DFT results

trigonal AlNbZrC in No. 164, germanium-for-aluminum substitution, 1/8 substitution | HSE12 | near-Fermi-level density of states (DOS, window half-width ≈ 0.4 eV): 0.263 states/eV per atom
monoclinic Bi₂O₂Se in No. 15, (100)-oriented surface, 8.3 Å thick film | HSE06 | calculated band gap: 2.51 eV
rhombohedral Cr₃C₂ in No. 167 | HSE06 | near-Fermi-level density of states (DOS, window half-width ≈ 0.4 eV): 0.749 states/eV per atom
AgIn2AsSe2 in I-4m2 | PET-OMAD-S (machine-learned potential) | Voigt–Reuss–Hill shear modulus: 17.25 GPa | E_Hill: 46.57 GPa | stiffness matrix element C11: 80.34 GPa | stiffness matrix element C12: 31.28 GPa | stiffness matrix element C13: 44.28 GPa | stiffness matrix element C33: 65.05 GPa
tetragonal AlLiS₂ in No. 122 | r²SCAN | formation energy: -1.50 eV per atom
trigonal Al₂In₂AsSb₃ in No. 156, neutral aluminum vacancy defect (next to 1 As and 3 Sb), 32-site supercell | PBEsol0 (remark: doubtful) | total spin moment ms of the cell: 0.500 Bohr magnetons | highest spin magnetic moment among all atomic sites: 0.071 Bohr magnetons
orthorhombic Pd₂Se₃ in No. 63, 2D slab, layer count 2 | HSE06+D3 | energy of cleavage: 0.29 J/m²
triclinic Pd₂LaMg₁₀ in No. 2, neutral interstitial hydrogen atom, 26-site supercell | r²SCAN | near-Fermi-level density of states (DOS, window half-width ≈ 0.4 eV): 0.455 states/eV per atom
Rb2TeO2F4 in C2/m | r²SCAN | average volume per atom: 16.9 Å³ per atom
orthorhombic NbHf₃VC₅ in No. 44, (010)-oriented surface, 9.0 Å thick film | HSE06 | work function Φ: 3.77 eV
tetragonal Rh₃MnLa₂Sb₄ in No. 115 | vdW-DF-C09 | near-Fermi-level density of states (DOS, window half-width ≈ 0.4 eV): 0.582 states/eV per atom | spin polarisation near the Fermi level: -4.95 % | highest spin magnetic moment among all atomic sites: 3.323 Bohr magnetons
orthorhombic GaAl₃IrCo₃ in No. 47 | r²SCAN | net spin moment: 0.10 μB/atom
monoclinic SnSi₅N₈ in No. 6, neutral nitrogen vacancy defect (site 4 of 8), 28-atom simulation cell, with respect to the elemental phases | MACE-MPA-0 (machine-learned potential) | ΔEf: 0.93 eV
triclinic Al₂AgCuS₂Te₂ in No. 1 | r²SCAN | conduction-band effective mass: 0.18 m₀
MoP in Pnma | HSE06 | near-Fermi-level density of states (DOS, window half-width ≈ 0.4 eV): 0.366 states/eV per atom | Voigt–Reuss–Hill shear modulus: 134.9 GPa | E_Hill: 338.2 GPa | ν_VRH: 0.253 | longitudinal wave speed cL in a polycrystal: 7.413 km s⁻¹ | transverse elastic wave velocity in the polycrystal: 4.261 km s⁻¹
rhombohedral In₂O₃ in No. 148, (112̄0)-oriented surface, 5.5 Å thick film | HSE06 | valence band maximum below the vacuum level: 7.49 eV; vs measured: In2O3 (Ia-3): ionisation energy 8.15 eV
triclinic RbSbS₂ in No. 2, arsenic-for-sulfur substitution (site 4 of 4), 1/16 substitution | LDA | total spin moment ms of the cell: 1.004 Bohr magnetons
orthorhombic Ti₃HfC₂N₂ in No. 47, neutral hafnium vacancy defect, 32-site supercell | rev-vdW-DF2 | near-Fermi-level density of states (DOS, window half-width ≈ 0.4 eV): 0.281 states/eV per atom
tetragonal CdTe in No. 136 | MACE-MPA-0+D3(BJ) (machine-learned potential) | average volume per atom: 37.0 Å³ per atom; vs measured: CdTe (F-43m): volume 34.01 Å³/atom (diffraction)
monoclinic Ti₆C₃SO in No. 5 | optB86b-vdW+U (remark: doubtful: it includes the strain energy of another functional's geometry) | formation energy referenced to the C2/m phases of Ti₆C₃O₂ and Ti₆C₃S₂: 54.31 meV per atom
cubic TiCaF₆ in No. 225, (001)-oriented surface, 4.1 Å thick film | HISS | electron affinity χ: 3.57 eV
tetragonal Sc₅As₄Se in No. 87 | r²SCAN | near-Fermi-level density of states (DOS, window half-width ≈ 0.2 eV): 0.215 states/eV per atom
rhombohedral CuSc₄YS₈ in No. 160, neutral sulfur vacancy defect (next to 4 Sc), 28-atom simulation cell, with respect to the elemental phases | PET-OMat-S (machine-learned potential) | ΔEf: 4.24 eV
orthorhombic Pd₃La₃Ge in No. 44, (010)-oriented surface, 10.8 Å thick film | PBEsol | near-Fermi-level density of states (DOS, window half-width ≈ 0.2 eV): 0.674 states/eV per atom